Calculated properties

Formula  Space group  System  experiment  Method  Remark  V/N [Å3/atom]
Re2MoO9  P4/mmm  -  -  MACE-MPA-0 (machine-learned potential)  -  13.8
CaAg  Cmcm, #63  under biaxial strain of -0.5% in the (001) plane  unstrained CaAg (Cmcm): volume = 27.05 Å³/atom (diffraction)  PBE  -  27.2
Na2KAlF6  Fm-3m, #225  -  -  PET-MAD-S 1.6 (machine-learned potential)  -  15.0
ordered GaP0.5Sb0.5  P-4m2, #115  under biaxial strain of +1.5% in the (001) plane  -  PBEsol  -  24.5
rock-salt BaS  Fm-3m  -  volume = 32.58 Å³/atom (diffraction)  r²SCAN  -  33.4
CuSbTe2  R-3m, #166  -  -  SevenNet-0 (machine-learned potential)  -  26.0
Pb2BiTaO6  R-3, #148  -2% uniaxial strain parallel to [11-20]  -  PBE  -  15.5
Sn6GeSi9  R3m  -  -  PET-MAD-S 1.6 (machine-learned potential)  -  25.5
PtPdMn2  P4mm, #99  -  -  PBE  not the ground state; doubtful  14.3
ordered PbHf0.5Ti0.5O3  Amm2, #38  -  -  PBE  -  13.9
NaGe2  P-3m1, #164  -  -  r²SCAN  -  23.3
ordered Sc0.5Ga0.5N  P3m1, #156  -  -  PBE  -  13.2
NaLaScNbO6  C2/m, #12  +2% uniaxial strain parallel to [100]  -  PET-OMAD-S+D3(BJ) (machine-learned potential)  -  12.6
RuCoPdSi6  Imm2  -  -  PET-OMat-S (machine-learned potential)  -  14.5
h-BN  -  -2.4% uniaxial strain parallel to [11-20]  unstrained BN (P63/mmc): volume = 9.04 Å³/atom (diffraction)  GFN1-xTB (tight binding)  -  9.1
HfZr2Se6  P-3m1  -  -  MACE-MPA-0 (machine-learned potential)  -  23.6
W4Mo3N7  P3m1, #156  -  -  PBEsol  -  10.0
ordered Sn0.25Ge0.75  R3m, #160  under biaxial strain of -0.5% in the (0001) plane  -  GFN1-xTB (tight binding)  -  26.0
Ba10InAl10Bi  Pmm2, #25  under biaxial strain of +2.4% in the (001) plane  -  SevenNet-l3i5 (machine-learned potential)  -  33.9
CoRuGeSi  P4mm, #99  -  -  PBEsol  -  12.7
ordered In0.5Ga0.5Se  P-6m2, #187  under biaxial strain of +0.8% in the (0001) plane  -  PET-OMAD-S+D3(BJ) (machine-learned potential)  -  25.4
TlCl  Fm-3m, #225  -  TlCl (Pm-3m): volume = 29.68 Å³/atom (diffraction)  PBE  -  34.6
anti-Ruddlesden-Popper Ca4P2O  -  -  -  LDA  -  20.5
SnAs2S2Te2  I-4m2, #119  -  -  PBE  -  25.8
GeTaCSn  Pmm2, #25  -  -  MACE-MPA-0 (machine-learned potential)  doubtful: it relaxed to a cell whose proportions differ from the given one's by over 8%  19.8
ScGa2AlO6  R3  -  -  MACE-MPA-0 (machine-learned potential)  -  10.1
AgGaSTe  Aem2, #39  -  -  PBEsol  -  25.4
Ru  Fm-3m, #225  -  Ru (P63/mmc): volume = 13.57 Å³/atom (diffraction)  PBEsol  -  13.4
NaCl-type CaSe  -  -  -  PET-OMat-S+D3(BJ) (machine-learned potential)  -  25.3
wurtzite Si0.5Ge0.5  P6_3mc, #186  under biaxial strain of +1.2% in the (11-20) plane  -  Tersoff (force field)  -  21.6
Ti4Al2CN  P-3m1, #164  -  -  WC  -  13.3
ordered Zr0.5Ti0.5Si2  F222, #22  under biaxial strain of -0.8% in the (010) plane  -  PET-OMat-S (machine-learned potential)  -  15.3